formula, symmetry, case, lab value, theory, remark, result
ReO3-type tungsten trioxide, -, -, -, PBE, -, shear modulus (Hill average) 125.9 GPa; Young's modulus (Hill average) 319.8 GPa; elastic constant C11 609.0 GPa; elastic constant C12 43.80 GPa; elastic constant C44 68.14 GPa
HfO₄Sn, "Cmmm, No. 65", -, -, LDA, -, volume 12 Å³/atom
Bi₂Te₃ (bismuth telluride), -, free-standing 2D crystal, -, SevenNet-l3i5 (machine-learned potential), without LO-TO splitting, top optical phonon 139 cm-1
AlLa₃O₆, "R32, No. 155", -, -, PBEsol, -, energy of formation -3.3 eV/atom
AgMo₃, "Pm-3n, No. 223", -, -, PBE, -, volume 16 Å³/atom
Al₂AsB₂N₃, "Pmm2, No. 25", lattice fixed to that of Al₂B₂N₃P, -, rev-vdW-DF2, -, hole mass (harmonic mean over directions) 0.674 m_e
ThSi (thorium monosilicide), "P6₃/mmc, No. 194", +3% [0001] uniaxial strain, -, r2SCAN, -, "density of states within about 0.2 eV of the Fermi level 0.167 states/eV per atom; mean Fermi velocity 3.383 10⁵ m/s; energy relative to the unstrained cell 15.75 meV/atom; uniaxial stress, positive in tension 4.771 GPa"
FeGe₂LaMn, "I-4m2, No. 119", -, -, PBE, -, energy of formation -0.5 eV/atom
PSbO4, Cmmm, -, -, r2SCAN, -, volume 11 Å³/atom
Ga₂Hf₆Re, "P-62m, No. 189", -, -, PBEsol, -, volume 19 Å³/atom
ordered SnSSe₀.₅Te₀.₅, "P3m1, No. 156", -, -, LDA, -, elastic constant C33 38.52 GPa; elastic constant C44 8.87 GPa; Poisson's ratio (Hill average) 0.319
MoC (molybdenum monocarbide), "P6₃/mmc, No. 194", -, -, PBEsol, -, volume 12 Å³/atom
BiO₆Sr₂Ta, "Amm2, No. 38", -, -, PBEsol, -, volume 16 Å³/atom
HO₂Sc, "Cmc2₁, No. 36", -, -, rev-vdW-DF2, doubtful, mean electron mass 1.73 m_e
CrSb₂ (chromium diantimonide), "Fdd2, No. 43", -, CrSb2 (I4/mcm): saturation moment per atom = 0.4 μB (saturation moment), LDA, -, net moment 0.0 μB/atom
AgSbO₃ (silver antimonate), "C2/c, No. 15", -, "a = 8.457, b = 9.875, c = 8.929 Å (298 K, powder X-ray diffraction, on the paper's own axes)", PBE, -, density 5.260 g/cm³; mean distance to the nearest neighbour 1.976 Å; lattice constant a 11.70 Å; lattice constant b 10.76 Å; lattice constant c 5.926 Å; β of the conventional cell 110.0 °
ordered Hf₀.₅Zr₀.₅O₂, "P2₁/c, No. 14", -, -, optB88-vdW, -, computed band gap 3.7 eV
S₆TiWZr, -, free-standing 2D crystal, -, HSE03, doubtful: this k-mesh is coarse for a metal, work function 5.6 eV
Ge2Si, P3m1, +1% uniaxial strain along [11-20], -, r2SCAN, -, mean transverse strain -0.171 %
Hf2CN, C2/m, -1% uniaxial strain along [100], -, PET-OMat-S (machine-learned potential), -, "energy relative to the unstrained cell 1.433 meV/atom; uniaxial stress, positive in tension -3.799 GPa"
CoFeNi₂, "Pmmm, No. 47", lattice fixed to that of FeCoPt₂, -, PBEsol, -, mean distance to the nearest neighbour 2.617 Å; mean distance from the Ni site to its 12 nearest neighbours 2.652 Å
Fe4B3C3O15, R3, -, -, PBE+U, -, volume 13 Å³/atom
Na (sodium), "I4/mmm, No. 139", -, "Na (Im-3m): volume = 37.71 Å³/atom (5 K, diffraction)", PET-OMAD-S (machine-learned potential), -, volume 36 Å³/atom
hexagonal zinc indium sulfide, "P6₃mc, No. 186", -, "band gap = 2.4 eV (hexagonal, powder, UV-vis diffuse reflectance)", HSE06+D3(BJ)-ATM, -, computed smallest direct gap 1.061 eV
BrCl₂Na₃, "I4/mmm, No. 139", "ε_biax = +3% in the (110) plane, all other strains zero", -, PBEsol, -, mean distance to the nearest neighbour 2.838 Å; shortest distance from Br to its first shell of neighbours 2.859 Å; longest distance from Br to its first shell of neighbours 3.018 Å
zinc blende aluminum phosphide, -, ε_biax = +1% in the (111) plane, -, GFN1-xTB (tight binding), -, "energy relative to the unstrained cell 1.811 meV/atom; mean in-plane stress, positive in tension 1.351 GPa"
ordered Hf₀.₂₅Zr₀.₅Ti₀.₂₅Se₂, "R3m, No. 160", under an applied pressure of 6 GPa, -, revTPSS, -, volume 20 Å³/atom
SnTe (tin telluride), -, free-standing 2D crystal, -, RPBE, "doubtful: the k-points may have missed a band edge, or a crossing of bands", computed band gap 0.7 eV
Sc4InGaN6, Cm, -, -, PET-OMAD-S (machine-learned potential), -, lowest optical phonon at the zone centre (negative if imaginary) 107.4 cm⁻¹
ordered CuAl₀.₂₅Ga₀.₇₅O₂, "P-3m1, No. 164", -, -, LDA, -, mean electron mass 0.55 m_e
AlFe₃H, "Pm-3m, No. 221", -1.6% [110] uniaxial strain, -, PBEsol, -, net moment 1.2 μB/atom
ordered WS₁.₇₅Se₀.₂₅, "P3m1, No. 156", +1.6% [1-100] uniaxial strain, -, PBE+D3(BJ), -, lattice constant a 3.203 Å; lattice constant c 24.36 Å; density 8.045 g/cm³; mean distance to the nearest neighbour 2.419 Å; shortest distance from Se to its first shell of neighbours 2.521 Å; longest distance from Se to its first shell of neighbours 2.533 Å